{"formula": "HfTiPd2Cu2Al2", "sg": "P-4m2", "xc": "DFT (PBEsol)", "volume [Å³/atom]": 15}
{"formula": "InSr", "sg": "C2/m", "xc": "r2SCAN meta-GGA", "volume [Å³/atom]": 37}
{"formula": "ordered Cd0.4Hg0.6Se0.2Te0.8", "sg": "C2", "xc": "Stillinger-Weber (force field)", "volume [Å³/atom]": 33}
{"formula": "Cd3S2Se2Te2Zn3", "sg": "Cm", "xc": "Stillinger-Weber (force field)", "volume [Å³/atom]": 26}
{"formula": "ordered Sr0.5Ca0.5Y2O4", "sg": "Amm2", "xc": "SevenNet-0 (machine-learned potential)", "volume [Å³/atom]": 15}
{"formula": "Ca2Ni3O8", "sg": "C2/m", "xc": "DFT (PBEsol)", "volume [Å³/atom]": 11}
{"formula": "purple plague (AuAl2)", "sg": "Fm-3m", "measured": "volume = 18.00 Å³/atom (diffraction)", "xc": "DFT (PBEsol)", "volume [Å³/atom]": 18}
{"formula": "H12PbSnSr2", "sg": "R-3", "xc": "DFT (PBEsol)", "volume [Å³/atom]": 11}
{"formula": "CdI2", "sg": "R-3m", "measured": "volume = 35.47 Å³/atom (diffraction)", "xc": "PET-OMat-S+D3(BJ) (machine-learned potential)", "volume [Å³/atom]": 36}
{"formula": "ordered Mg0.2Cd0.4Hg0.4Te", "sg": "Imm2", "xc": "MACE-MPA-0 (machine-learned potential)", "volume [Å³/atom]": 37}
{"formula": "TaNi4Ga", "sg": "C2/m", "xc": "PET-OMat-S (machine-learned potential)", "volume [Å³/atom]": 12}
{"formula": "Re6SiTa2V3", "sg": "Amm2", "xc": "r2SCAN meta-GGA", "volume [Å³/atom]": 15}
{"formula": "CoNiCuAl3", "sg": "P4mm", "xc": "DFT (PBEsol)", "volume [Å³/atom]": 12}
{"formula": "InNbO4", "sg": "I4_1/a", "measured": "InNbO4 (P2/c): volume = 11.96 Å³/atom (diffraction)", "xc": "BEEF-vdW", "volume [Å³/atom]": 12}
{"formula": "Ca7O4PbPo4", "sg": "I-42m", "xc": "r2SCAN meta-GGA", "volume [Å³/atom]": 25}
{"formula": "BaZrP2", "sg": "R-3m", "xc": "r2SCAN meta-GGA", "volume [Å³/atom]": 25}
{"formula": "PbTi3O7", "sg": "P21/m", "xc": "r2SCAN meta-GGA", "volume [Å³/atom]": 12}
{"formula": "C5Ge3Pb4Si4", "sg": "Imm2", "xc": "vdW-DF2", "volume [Å³/atom]": 21}
{"formula": "ordered Hf0.75Zr0.25Se2", "sg": "R-3m", "xc": "r2SCAN+D3(BJ)", "volume [Å³/atom]": 26}
{"formula": "As2GaInORb2", "sg": "Cm", "xc": "optB88-vdW", "volume [Å³/atom]": 27}
{"formula": "ordered La3As1.5Sb0.5Bi", "sg": "C2/m", "xc": "SevenNet-l3i5 (machine-learned potential)", "volume [Å³/atom]": 33}
{"formula": "Ag7CuRh6", "sg": "Amm2", "xc": "r2SCAN meta-GGA", "volume [Å³/atom]": 15}
{"formula": "AlGaInTe4", "sg": "I-4", "xc": "DFT (PBEsol)", "volume [Å³/atom]": 32}
{"formula": "BaCu2O4Pd", "sg": "Ama2", "xc": "r2SCAN meta-GGA", "volume [Å³/atom]": 13}
{"formula": "BeCd3Te4", "sg": "P-43m", "xc": "r2SCAN meta-GGA", "volume [Å³/atom]": 32}
{"formula": "ScNiPt3Au", "sg": "R3m", "xc": "r2SCAN+rVV10", "volume [Å³/atom]": 16}
{"formula": "BeO", "sg": "P6_3/m", "measured": "BeO (P63mc): volume = 6.90 Å³/atom (diffraction)", "xc": "PET-OMAD-S (machine-learned potential)", "volume [Å³/atom]": 8}
{"formula": "BiCo2In2Sn", "sg": "Cm", "xc": "DFT (PBEsol)", "volume [Å³/atom]": 20}
{"formula": "ordered Mg0.25Zn0.75S0.25Te0.75", "sg": "Amm2", "xc": "DFT (PBEsol)", "volume [Å³/atom]": 27}
{"formula": "Fe5Sn", "sg": "C2/m", "xc": "r2SCAN meta-GGA", "volume [Å³/atom]": 13}
{"formula": "CuLa2Mg4Pt", "sg": "Amm2", "xc": "r2SCAN+SOC", "volume [Å³/atom]": 23}
{"formula": "GaLu2Ni", "sg": "P4/mmm", "xc": "SevenNet-0 (machine-learned potential)", "volume [Å³/atom]": 20}